Computed values

Cr2SiO4 [#70] / r2SCAN+U / theoretical V(∂Eg^dir/∂V): -0.33 eV / normalized volume derivative of the magnetic moment, (V/M)(dM/dV): 0.16 / hydrostatic bulk modulus: 90.3 GPa; vs measured: bulk modulus = 94.7 GPa (single crystal, high-pressure single-crystal X-ray diffraction to 9.2 GPa)
ordered Cs0.4Li0.6I [#12] / r2SCAN+rVV10 / theoretical V(∂Eg^dir/∂V): -1.89 eV / hydrostatic bulk modulus: 14.1 GPa